Computed values

crystal & space group & system & lab value & functional & remark & result \\
\hline
Sc$_6$ReSb$_2$ & P$\bar{6}$2m & - & - & r2SCAN+rVV10 & - & shear modulus 51 GPa; E 126 GPa \\
MgHg$_8$Zn$_7$O$_{16}$ & R$\bar{3}$m & - & - & r2SCANh & - & calculated VBM–CBM gap 2.1 eV \\
Mg$_2$ZnP$_2$ & P3m1 & temperature: melting, phases: both & - & ab initio molecular dynamics (r2SCAN, at a learned potential's melting point) & - & mean atomic volume of the crystal at the computed melting point from first-principles molecular dynamics 19.92 Å³/atom \\
Ti$_4$O & Pmmm & - & - & r²SCAN & - & ΔH$_f$ -1.2 eV/atom \\
Sc$_{31}$IrAg$_{32}$ & Im$\bar{3}$m & - & - & r²SCAN & - & magnetization M 0.0 μ_B/atom \\
YBi$_3$O$_6$ & R$\bar{3}$ & - & - & r²SCAN & - & position of the hole polaron level relative to the valence band edge 1.37 eV; self-trapping energy for holes 0.539 eV \\
Hf$_3$GeO$_8$ & I$\bar{4}$2m & (001) surface plane & - & band alignment (HSE06, as a correction to r2SCAN) & - & HSE06 CBO vs. InP 1.77 eV; HSE06 VBO for holes coming from InP 3.26 eV; HSE06 limiting barrier height from InP at the most stable surface 1.77 eV \\
HfFe$_6$Ge$_6$ & P6/mmm & - & ordered moment 1.9 μB (for Fe, powder neutron diffraction at low temperature) & r²SCAN & - & maximum atomic magnetic moment μ$_{max}$ 2.52 μ_B; saturation magnetization 0.00 T; magnitude of the spin polarization at the Fermi level 0.00 %; E(lowest non-FM order) − E(FM) -34 meV per magnetic atom \\
Lu$_{17}$Al$_6$MoO$_{36}$ & P1 & - & - & PBE0 & - & theoretical density 8.53 g/cm3; energy relative to competing phases 51 meV per atom \\
Pd13Al2 & C2/m & - & - & r²SCAN & - & ΔH$_f$ -0.4 eV/atom \\
MgHf2Pt2 & P4/mbm & (211) surface & - & r²SCAN & - & surface energy γ 1.6 J/m2 \\
Ca7SnN6 & Ibam & Nb on Sn's site & - & a hydrogen-like model (on r2SCAN's band mass) & a hydrogen-like estimate & donor ionisation energy (E$_C$ − E$_D$) 0.01 eV; ionisation energy of the defect's deepest level with respect to the closer band edge 0.01 eV \\
Ti$_2$TaPt$_5$ & Ibam & - & - & r²SCAN & - & calculated VBM–CBM gap 0.0 eV \\
LiCeCu$_2$As$_2$ & P$\bar{3}$m1 & - & - & r²SCAN & - & average volume per atom 17 Å³/atom \\
TlI$_7$ & P$\bar{1}$ & - & - & HSE06 & - & calculated smallest direct band-gap energy E$_g$,dir 1.97 eV \\
Bi$_2$O$_2$(SO$_4$) & C2/c & Li interstitial (Li$_{i}$) & - & the study of a defect (r2SCAN, against HSE06's band edges) & - & defect formation enthalpy at mid-gap E$_F$ under the growth conditions most favourable to the defect 1.17 eV; interstitial E$_f$ at E$_F$ = E$_g$/2 (elemental chemical potential) -1.56 eV \\
Ir$_2$S$_7$ & Pmmn & - & - & r2SCAN+rVV10 & - & magnetization M 0.0 μ_B/atom \\
Li$_2$GeTe$_3$ & Cmc2$_1$ & - & - & r2SCAN+rVV10 & - & flatness of the equilibrium crystal shape 1.08; surface area fraction of the dominant form on the equilibrium crystal shape 27 %; weighted surface energy γ̄ (Wulff shape) 0.33 J/m2 \\
La2SnTe & C2/c & - & - & r²SCAN & - & formation energy of the most stable exchange antisite pair 0.16 eV \\
D03 Fe$_3$Ga & - & - & - & r²SCAN & - & magnetization M 1.9 μ_B/atom \\
SiPN3 & P21 & - & - & r²SCAN & - & theoretical density 3.00 g/cm3; energy relative to competing phases 10 meV per atom; atomisation energy per atom 5.30 eV/atom \\
Zr$_3$Si$_2$ & P4/mbm & (301) surface plane & - & r²SCAN & - & surface energy γ 2.2 J/m2 \\
zircon GdVO$_4$ & - & - & - & r²SCAN & - & magnetization M 0.0 μ_B/atom \\
RbHoCdSe$_3$ & Cmcm & - & - & HSE06 & 4f levels left out & calculated smallest direct band-gap energy E$_g$,dir 3.01 eV; calculated E$_g$^SOC 2.89 eV \\